Computed values

HfTiS3Se in Cm
functional: PET-MAD-S 1.6+D3(BJ) (machine-learned potential)
shear modulus (Hill average): 25.01 GPa
Young's modulus (Hill average): 61.80 GPa
Poisson's ratio (Hill average): 0.235

Fe7Co5MnNi in P4mm
functional: DFT-PBEsol
largest spin moment on one atom: 2.714 μB

Cd5OTe4 in I-4m2, under 0.5 GPa
functional: DFT-r2SCAN
change in volume: -1.021 %

PdAuSn in R3m
functional: PET-OMat-S (machine-learned potential)
remark: without LO-TO splitting
highest zone-center phonon: 144 cm-1

Y2NbVO8 in I-4m2, -0.5% biaxial strain in the (110) plane
functional: DFT-HSE06
calculated smallest direct gap: 5.054 eV
energy relative to the unstrained cell: 0.463 meV/atom
mean in-plane stress, positive in tension: -0.949 GPa

CrBi4Te7 in C2/m, (010) in-plane biaxial strain of +1.6%
functional: DFT-PBEsol
longest distance from Te to its first shell of neighbours: 3.363 Å
strain normal to the (010) plane: -1.221 %

YNi2 in Fd-3m
functional: DFT (LDA)
calculated band gap: 0.00 eV

NpAu2Sn2 in I4/mmm
functional: OFR2
remark: not the ground state
density of states within about 0.2 eV of the Fermi level: 1.073 states/eV per atom
spin polarisation near the Fermi level: 73.15 %
largest spin moment on one atom: 4.058 μB

RuAl2 in Cmcm
functional: DFT-r2SCAN
bulk modulus: 180 GPa

kesterite Cu2ZnSnSe4 in I-4
functional: DFT-PBEsol
volume: 22.7 Å³/atom
experimental value: Cu2ZnSnSe4 (I-42m): volume = 22.93 Å³/atom (diffraction)

BaCaPH in P6_3mc
functional: DFT-r2SCAN
lattice constant a: 4.789 Å
density: 3.235 g/cm³
mean distance to the nearest neighbour: 2.560 Å

Ti3RuCoCu in I4/mmm, (001) in-plane biaxial strain of -1.5%
functional: PET-OMat-S (machine-learned potential)
volume: 14.0 Å³/atom

Ta3Ru4Zn in R-3m
functional: LDA (VWN)
calculated band gap: 0.00 eV

NbGaF3 in Pm-3m
functional: SCAN
density of states within about 0.2 eV of the Fermi level: 1.301 states/eV per atom

TiSnS2Te2 in P-3m1
functional: DFT (LDA)
remark: doubtful: it relaxed to a cell whose proportions differ from the given one's by over 8%
density of states within about 0.2 eV of the Fermi level: 0.534 states/eV per atom

TaAlW2Mo2 in I4/mmm
functional: EAM (force field)
elastic constant C44: 95.32 GPa
Poisson's ratio (Hill average): 0.323
longitudinal speed of sound in a polycrystal: 5.144 km/s
transverse speed of sound in a polycrystal: 2.629 km/s
elastic Debye temperature: 344.3 K